Q: What does GGA-PBEsol give for rutile SnO2 in P42/mnm (at 6 GPa)?
A: The calculated minimum direct band gap is 0.628 eV.
In the lab, SnO2 (P42/mnm) shows a band gap of 3.6 eV (n-type).

Task: estimate the GGA-PBEsol result for GeSi2N4 in P21/m (+2% uniaxial strain along [010], other dimensions held).
Answer: effective mass of electrons 0.41 m0

Q: What does r²SCAN give for SnPbSe2 in P4/nmm?
A: The volume is 28.2 Å³/atom.

Task: estimate the MACE-MPA-0 (machine-learned potential) result for NbMo3N4 in P-6m2 (P-6m2 order with 12% unlike pairs).
Answer: formation energy -0.51 eV per atom

Task: estimate the GGA-PBE result for Ni3GeS4O in P-6m2.
Answer: volume 15.5 Å³/atom

Q: What does PET-MAD-S 1.6 (machine-learned potential) give for CsPbI2Br in P4/mmm?
A: The volume is 47.8 Å³/atom.
When CsPbI2Br (P21/m) is measured, the volume is 48.16 Å³/atom (295 K, diffraction).

Task: estimate the WC result for Ti8Mo4CN3 in P-3m1.
Answer: DOS near E_F (about ±0.4 eV) 0.896 states/eV per atom

Q: What does GGA-PBE give for Zn2GaAl3O8 in Cm?
A: The unit cell dimension a is 17.35 Å, the b-axis length is 3.118 Å, the c-axis length is 5.401 Å, the theoretical density is 4.678 g/cm3, the mean nearest-neighbour distance is 1.923 Å and the lattice angle β of the conventional cell is 95.95 °.

Task: estimate the PET-OMat-S (machine-learned potential) result for MgZnSe2 in P3m1.
Answer: bulk modulus B 49 GPa

Task: estimate the GGA-PBEsol result for a 2D form of titanium diselenide.
Answer: DOS near E_F (about ±0.2 eV) 0.311 states/eV per atom and mean 2D Young's modulus 61.85 N/m

Task: estimate the GGA-PBEsol result for Fe2Pt3Ni3 in P-4m2 (-1% biaxial strain in the (001) plane).
Answer: net spin moment 1.16 μ_B/atom

Task: estimate the DFT-LDA result for a sheet of Bi2Te3.
Answer: mean 2D Young's modulus 55.22 N/m